DFT results

compound; space group; case; method; remark; mean atomic volume [Å³/atom]; experiment
RuTi2; P-3m1; -; MACE-MPA-0 (machine-learned potential); -; 15.1; -
MnPt3; P4/mmm; -; GGA-PBEsol; not the ground state; 14.5; MnPt3 (Pm-3m): volume = 14.80 Å³/atom (diffraction)
AsB2Sb; Cm; -; r2SCAN-L; -; 15.9; -
Cr4NiTa5; P4/mmm; -; GGA-PBEsol; -; 14.3; -
YRu2AsP; I4mm; -; PET-OMat-S (machine-learned potential); -; 16.7; -
HfZr2Li3; I4/mmm; -; GGA-PBEsol; -; 18.2; -
ZrGeO4; I41/a; -0.5% biaxial strain in the (001) plane; rigid-ion Morse (force field); -; 10.5; unstrained ZrGeO4 (I41/a): volume = 10.41 Å³/atom (diffraction)
AlIn2Se4; I-4; -; r2SCAN meta-GGA; -; 29.3; -
C2H3AgClN; P21/m; -; HSE06+D3; -; 14.4; -
GaMnPd2; Fm-3m; P = 5 GPa; GGA-PBEsol; -; 13.8; -
zinc-blende cadmium monosulfide; F-43m; +3% uniaxial strain parallel to [110]; HSE06 hybrid DFT; -; 25.7; unstrained CdS (F-43m): volume = 24.81 Å³/atom (diffraction)
C7H8Cl2O4; C2; at 8 GPa; r2SCAN+D3(BJ)-ATM; -; 8.5; C7H8Cl2O4 (C2) at ambient pressure: volume = 11.42 Å³/atom (100 K, diffraction)
Ga5PdRu4; P4/mmm; -; HSE06 hybrid DFT; -; 13.6; -
AlAs2BiGa2; P3m1; -; GGA-PBEsol; -; 25.6; -
CaN2O8Zr; P-3; -; MACE-MPA-0 (machine-learned potential); -; 11.5; -
BGeNi4; P4/mmm; -; GGA-PBEsol; -; 11.1; -